First-principles data

With HSE06, we obtain for cubic ZrFeRhGa (space group F-43m) (at 9 gigapascals) an atomic volume of 13.9 Å³/atom.
Calculations on B8 barium oxide with PBEsol yield an atomic volume of 19.9 Å³/atom.
Calculations on tetragonal TiGeSi (space group P4/mmm) with vdW-DF2 yield an atomic volume of 16.9 Å³/atom.
With r2SCAN, we obtain for triclinic BaSrB<sub>2</sub>Se<sub>5</sub> (space group P1) an atomic volume of 30.6 Å³/atom.
With SevenNet-0 (machine-learned potential), we obtain for tetragonal MgCd<sub>4</sub>O<sub>5</sub> (space group I4/m) (+1% isotropic strain within the (100) plane) an atomic volume of 13.0 Å³/atom.
With r²SCAN+rVV10, we obtain for monoclinic Sr<sub>2</sub>GeS<sub>4</sub> (space group P2<sub>1</sub>/m) an atomic volume of 24.8 Å³/atom.
Experimentally, CsGeI3 (R3m) has a volume of 42.79 Å³/atom (293 K, diffraction). Calculations on rhombohedral perovskite cesium germanium iodide with SOGGA yield an atomic volume of 38.9 Å³/atom.
Calculations on monoclinic Sn<sub>2</sub>Si<sub>5</sub>Ge (space group Pm) with r2SCAN yield an atomic volume of 23.7 Å³/atom.
With MACE-MPA-0 (machine-learned potential), we obtain for orthorhombic TaCu<sub>2</sub>Al (space group Cmmm) an atomic volume of 13.8 Å³/atom.
With HSE06, we obtain for trigonal Rh<sub>3</sub>Cd<sub>2</sub>Sb (space group P-3m1) an atomic volume of 16.2 Å³/atom.
Experiment gives TiN (Fm-3m) a volume of 9.51 Å³/atom (diffraction). Calculations on rock-salt TiN (space group Fm-3m) with LDA yield an atomic volume of 9.1 Å³/atom.
Calculations on tetragonal WAuNi<sub>2</sub> (space group I-4m2) with r2SCAN yield an atomic volume of 13.3 Å³/atom.
Calculations on orthorhombic Ca<sub>2</sub>Pd<sub>4</sub>SiGeAs<sub>2</sub> (space group Amm2) with r2SCAN yield an atomic volume of 18.4 Å³/atom.
Calculations on LiZrRuAs (space group F-43m) with PET-OMAD-S (machine-learned potential) yield an atomic volume of 14.7 Å³/atom.
Calculations on AuIrO2 (space group P63/mmc) with PBEsol yield an atomic volume of 12.9 Å³/atom.
With r2SCAN, we obtain for In3AlSb4 (space group R3m) an atomic volume of 33.7 Å³/atom.
With MACE-MPA-0 (machine-learned potential), we obtain for rhombohedral PdNi (space group R-3m) an atomic volume of 13.4 Å³/atom.
Calculations on orthorhombic ZrMoN<sub>2</sub> (space group Pmmn) with PET-MAD-S 1.6 (machine-learned potential) yield an atomic volume of 11.0 Å³/atom.
With rVV10, we obtain for orthorhombic Bi<sub>2</sub>S<sub>2</sub>BrCl (space group Pmm2) an atomic volume of 29.8 Å³/atom.
With HSE06, we obtain for rhombohedral V<sub>2</sub>Ag<sub>2</sub>C (space group R-3m) an atomic volume of 13.7 Å³/atom.
Calculations on HfSe2 (space group R-3m) with rVV10 yield an atomic volume of 26.4 Å³/atom.
With PET-MAD-S 1.6+D3(BJ) (machine-learned potential), we obtain for monoclinic rhodium(III) bromide (RhBr<sub>3</sub>) (space group C2/m) an atomic volume of 26.0 Å³/atom.
With r2SCAN, we obtain for rhombohedral barium germanate (BaGeO<sub>3</sub>) (space group R-3) (-0.5% isotropic strain within the (11-20) plane) an atomic volume of 14.1 Å³/atom.
Calculations on orthorhombic BaCdAu<sub>2</sub>Zn (space group F222) with PBEsol yield an atomic volume of 23.5 Å³/atom.
With MACE-MPA-0+D3(BJ) (machine-learned potential), we obtain for rhombohedral HfSeH<sub>2</sub> (space group R-3m) (-2% isotropic strain within the (0001) plane) an atomic volume of 12.0 Å³/atom.
With PET-OMat-S (machine-learned potential), we obtain for tetragonal AuInPd<sub>2</sub> (space group P4/mmm) an atomic volume of 17.3 Å³/atom.
Calculations on tetragonal MgYScPd<sub>2</sub> (space group I-4m2) with HISS yield an atomic volume of 21.3 Å³/atom.
Calculations on ZrIrLiAl (space group F-43m) with r2SCAN yield an atomic volume of 15.6 Å³/atom.
With PBEsol, we obtain for tetragonal SrCu<sub>2</sub> (space group I4<sub>1</sub>/amd) an atomic volume of 21.3 Å³/atom.
Calculations on orthorhombic Ti<sub>3</sub>MoIr<sub>2</sub> (space group Cmmm) (-1% isotropic strain within the (001) plane) with r2SCAN yield an atomic volume of 14.8 Å³/atom.
As measured, Ni3Sn (Pm-3m) has a volume of 13.03 Å³/atom (diffraction). With revTPSS, we obtain for Cu3Au-type Ni<sub>3</sub>Sn an atomic volume of 12.3 Å³/atom.
Calculations on trigonal Ti<sub>2</sub>TaW<sub>3</sub> (space group P3m1) with PBEsol yield an atomic volume of 16.0 Å³/atom.